{"compound": "NaScO2", "space_group": "I41/amd", "system": "under 1.5 GPa pressure", "method": "DFT-PBEsol", "remark": "doubtful", "static ε_r": 35.8}
{"compound": "GaAl4As5", "space_group": "Imm2", "system": "+1% [001] uniaxial strain", "method": "DFT (LDA)", "static ε_r": 12.2}
{"compound": "MgSiN2", "space_group": "P3m1", "system": "+0.5% biaxial strain in the (0001) plane", "expt.": "unstrained MgSiN2 (Pna21): static permittivity 10 (powder)", "method": "DFT-PBE", "static ε_r": 9.8}
{"compound": "TiCl4", "space_group": "P2/c", "method": "PBE+D3(BJ)", "static ε_r": 7.1}